Simulation summary

tetragonal HfZrCo2Sb2 [P-4m2]; DFT (r2SCAN); volume: 18.4 Å³ per atom
orthorhombic Li5Ge3Sb [Amm2]; DFT (r2SCAN); formation energy: -0.21 eV per atom
ZnAl3SiN5 [P2221]; DFT (r2SCAN); electronic permittivity: 4.50; lowest optical vibration at Γ: 101 cm⁻¹; highest vibration at Γ, with the longitudinal shift: 1009 cm⁻¹; mean frequency of the polar vibrations: 600 cm⁻¹
ZnBe3Se4 [P3m1]; DD-r2SCANH with spin-orbit coupling; excess of the least direct gap over the band gap by DD-r2SCANH: 0.43 eV
rhombohedral BiScTe2 [R-3m]; DFT (r2SCAN); volume: 30.3 Å³ per atom
cubic Mg3GaN (210) surface [Pm-3m]; DFT-PBEsol; surface energy: 1.16 J/m²
half-Heusler yttrium platinum antimonide; HSEsol; calculated band gap: 0.89 eV; vs measured: band gap = 0.16 eV (high-temperature resistivity)
monoclinic CoIrSe3 [P2_1/c]; r2SCAN+rVV10; calculated band gap: 0.08 eV
rhombohedral KGdS2 [R-3m]; hybrid DFT (HSE06); formation energy: -2.05 eV per atom
Ti3O2N2 [Pmmm]; DFT (r2SCAN); density: 4.69 g/cm³; cohesive energy: 6.63 eV/atom; states at Fermi level: 0.376 per eV per atom
monoclinic ordered Sb2Te0.5Se2.5 [P2_1], gap: HSE06; Meep, on r2SCAN+rVV10 with the gap of HSE06; mask's difference in best focus between two pitches: 11.7 nm; contrast of the mask's dense lines: 93.1 %
cubic caesium bismuthide [Fm-3m]; r2SCAN+rVV10; density: 5.15 g/cm³; energy above competing phases: -107 meV/atom; cohesive energy: 1.76 eV/atom; vs measured: density = 4.92 g/cm³ (β)
CdZnGe2AsP3 [P1], (100) surface; DFT (r2SCAN); surface energy: 0.81 J/m²
rhombohedral Ga5O3(BO3)3 [R-3c], temperature: 300; Boltzmann equation in PET-MAD, on a structure that the potential relaxed and DFT didn't; share of the lattice thermal conductivity that is tunnelling between modes at 300 K by the Boltzmann equation in a learned potential: 13.65 %; share of the heat-carrying phonons' scattering that is by four-phonon collisions at 300 K by the Boltzmann equation in a learned potential: 7.7 %; free path beyond which half of the heat is carried at 300 K by the Boltzmann equation in a learned potential: 32.2 nm; lattice thermal conductivity along a at 300 K by the Boltzmann equation in a learned potential: 5.30 W/(m K); lattice thermal conductivity along b at 300 K by the Boltzmann equation in a learned potential: 5.30 W/(m K); lattice thermal conductivity along c at 300 K by the Boltzmann equation in a learned potential: 4.19 W/(m K)
SnGe2O6 [P42/mnm]; hybrid DFT (HSE06); calculated least direct gap: 3.21 eV; calculated band gap with spin-orbit coupling: 3.22 eV
Be2NOF5 [P3]; r2SCAN+rVV10; magnetic moment: 0.00 μB per atom